Simulation summary

- ordered GaP0.5As0.5 [P4/mmm]: GFN1-xTB (tight binding) volume 18.9 Å³/atom
- Mn2B [I4/mcm], under an applied pressure of 2 GPa: DFT-r2SCAN lattice constant a 5.012 Å, lattice constant c 4.063 Å, density 7.852 g/cm³, mean distance to the nearest neighbour 2.106 Å, shortest distance from B to its first shell of neighbours 2.032 Å, longest distance from B to its first shell of neighbours 2.143 Å; vs experiment: Mn2B (CuAl2 type (C16), I4/mcm) at ambient pressure: a = 5.15, c = 4.21 Å; Mn2B (tetragonal, I4/mcm) at ambient pressure: density = 7.2 g/cm³ (298 K)
- Cu4Si2SeSTe4 [Cm]: DFT-r2SCAN energy of formation -0.17 eV/atom
- SrCu2PF8 [P-1]: TM density of states within about 0.4 eV of the Fermi level 0.325 states/eV per atom
- InAs [Fm-3m], cell parameters taken from InSb: TM density of states within about 0.2 eV of the Fermi level 0.725 states/eV per atom, mean Fermi velocity 7.052 10⁵ m/s
- Mg2MnCl6 [C2/m], magnetic ordering: ferromagnetic: r²SCAN+rVV10 lattice constant a 13.20 Å, lattice constant b 3.628 Å, lattice constant c 8.554 Å, density 2.646 g/cm³, mean distance to the nearest neighbour 2.498 Å, β of the conventional cell 104.3 °
- Ru2Ir9Co [P4/mmm], (001) plane strained biaxially by +2.4%, remaining dimensions unchanged: DFT-r2SCAN (remark: doubtful) net moment 0.19 μB/atom
- In3Ga4P3Sb4 [R3m], +2.25% uniaxial strain along [0001], other dimensions held: DFT-PBEsol energy relative to the unstrained cell 4.530 meV/atom, uniaxial stress, positive in tension 2.357 GPa
- Cu3SbS4 [P-43m]: revTPSS volume 19.8 Å³/atom; vs experiment: Cu3SbS4 (I-42m): volume = 19.49 Å³/atom (diffraction)
- AuAg [P21/m]: MACE-MPA-0 (machine-learned potential) energy of formation -0.05 eV/atom; vs experiment: Ag0.5Au0.5 (alloy, Fm-3m): formation enthalpy = -0.95 kcal/mol (solid solution)
- AgHgSI [Pmma]: DFT-HSE06 calculated smallest direct gap 2.330 eV, hole mass (harmonic mean over directions) 1.300 m_e
- AgC4N3 [Ima2], (010) plane strained biaxially by +1.6%, remaining dimensions unchanged: rev-vdW-DF2 hole mass (harmonic mean over directions) 5.289 m_e, energy relative to the unstrained cell 2.306 meV/atom, mean in-plane stress, positive in tension 1.730 GPa